wurtzite MnTe in No. 186, -1% (10-10) biaxial strain
functional: DFT-LDA
remark: not the ground state
magnetic moment: 2.43 μ_B/atom

MnFe$_2$Co$_3$ in No. 12
functional: r²SCAN
magnetic moment: 2.38 μ_B/atom

ZnMnO$_3$ in No. 63
functional: vdW-DF2
magnetic moment: 0.60 μ_B/atom

Pd$_3$Fe$_7$ in No. 12
functional: HSE
magnetic moment: 2.27 μ_B/atom

EuRuC$_2$ in No. 63
functional: PBE+U
magnetic moment: 1.75 μ_B/atom

SrCu$_3$Ge$_4$O$_{12}$ in No. 204, under biaxial strain of +2% in the (001) plane, other dimensions fixed
functional: GGA-PBEsol
magnetic moment: 0.15 μ_B/atom

VFe3 in Pm-3m
functional: MS-B86bl
remark: doubtful
magnetic moment: 0.71 μ_B/atom

Ca$_2$CoCuO$_4$ in No. 65
functional: r2SCAN+rVV10
remark: doubtful
magnetic moment: 0.25 μ_B/atom

CaMnO3 in Cmcm
functional: r²SCAN
magnetic moment: 0.60 μ_B/atom

MnGe in No. 191, collinear AFM, moments changing sign from one (0001) plane to the next
functional: r²SCAN
magnetic moment: 0.00 μ_B/atom
experiment: MnGe (cubic B20 (FeSi type), P213): saturation moment per atom = 1 μB (ceramic, high-field magnetisation)

hcp Ni in No. 194
functional: GGA-PBEsol
magnetic moment: 0.64 μ_B/atom
experiment: Ni (fcc, Fm-3m): saturation moment per atom = 0.616 μB (ground state, T = 0)

L10 FePt in P4/mmm
functional: DFT-LDA
magnetic moment: 1.54 μ_B/atom
experiment: net moment = 1.7 μB/atom

Fe$_4$Ir in No. 87, -2.4% (100) biaxial strain
functional: r²SCAN
magnetic moment: 2.31 μ_B/atom

RaSrCaFeSe6 in F-43m
functional: PBEsol+U
magnetic moment: 0.37 μ_B/atom

C$_{10}$H$_8$Br$_2$F$_2$Sb$_2$Ni in No. 2
functional: r2SCAN+rVV10
magnetic moment: 0.08 μ_B/atom

Cr$_3$CP in No. 63, FM ordering
functional: r²SCAN
remark: doubtful: it relaxed to a cell whose proportions differ from the given one's by over 8%
magnetic moment: 1.01 μ_B/atom